Calculated properties

With PBE, we obtain for Ag2Cu3NiSn2 in R3m (at 1.5 GPa) a cell parameter a of 4.452 Å, a lattice parameter c of 22.19 Å, a density of 9.187 g/cm³, a mean nearest-neighbour distance of 2.643 Å, a shortest center-to-vertex distance in the Sn coordination polyhedron of 2.690 Å and a longest Sn–X distance (X = first-shell neighbor) of 3.064 Å. Calculations on monoclinic Ga2Sb2Se3Te3 in Cm with r2SCAN yield an electronic DOS in a window of about ±0.2 eV centered on the Fermi energy of 0.124 states/eV per atom. With r2SCAN, we obtain for Sr2CrGeO6 in Fm-3m an electronic DOS in a window of about ±0.2 eV centered on the Fermi energy of 0.365 states/eV per atom, a spin polarization P close to the Fermi level of 100 % and a largest single-site spin moment (m_max) of 2.121 μB. In the lab, unstrained LaCuOS (P4/nmm) shows a = 3.996, c = 8.517 Å (diffraction). In the lab, unstrained LaCuOS (P4/nmm) shows a density of 6.14 g/cm³ (measured density). With PBEsol, we obtain for tetragonal LaCuOS in P4/nmm (biaxially strained by -1% in the (001) plane) a cell parameter a of 3.897 Å, a lattice parameter c of 8.473 Å, a density of 6.467 g/cm³, a mean nearest-neighbour distance of 2.354 Å, a shortest center-to-vertex distance in the S coordination polyhedron of 2.376 Å and a longest S–X distance (X = first-shell neighbor) of 2.376 Å. With PBE, we obtain for monoclinic FeZn5O6 (iron zinc oxide) in Cm an average distance from the Fe site to its 4 nearest neighbors of 1.994 Å. With PBEsol, we obtain for a sheet of Hg3Ga3Se2STe3 (remark: doubtful) an electronic DOS in a window of about ±0.2 eV centered on the Fermi energy of 0.223 states/eV per atom. With vdW-DF-C09, we obtain for tetragonal Ba2NbTiO6 (barium niobium titanium oxide) in P4/mmm (under +5.4% shear between [100] and [001]) an electronic DOS in a window of about ±0.2 eV centered on the Fermi energy of 0.198 states/eV per atom. Calculations on monoclinic In2GaAlO6 (indium gallium aluminum oxide) in Cm (biaxially strained by +3% in the (001) plane) with HSE06 yield a calculated lowest direct band-gap energy E_dir of 2.881 eV. With PBE, we obtain for PbSnSeTe in P4/mmm (-2% biaxial strain in the (001) plane) an E_strain of 10.21 meV per atom and an average in-plane stress (σ_xx + σ_yy)/2 (tensile > 0) of -2.675 GPa. Calculations on trigonal GaAlCO in P3m1 (uniaxial strain ε = +1.2% along [0001]) with MACE-MPA-0 (machine-learned potential) (remark: doubtful: it relaxed to a cell whose proportions differ from the given one's by over 8%) yield an E_strain of 0.305 meV per atom and a uniaxial stress σ (positive in tension) of 0.628 GPa. Calculations on hcp La in P63/mmc with PBE yield an electronic DOS in a window of about ±0.2 eV centered on the Fermi energy of 2.026 states/eV per atom and an average Fermi velocity of 3.282 10⁵ m/s. When unstrained Li2MgMn3O8 (cation-ordered cubic spinel, P4332) is measured, the ordered moment is 3 μB (powder, for Mn, 1.8 K, SQUID magnetisation isotherm up to 7 T). Calculations on rhombohedral Li2MgMn3O8 (lithium magnesium manganese oxide) in R-3m (biaxially strained by -0.8% in the (0001) plane) with PBEsol yield a largest single-site spin moment (m_max) of 2.725 μB.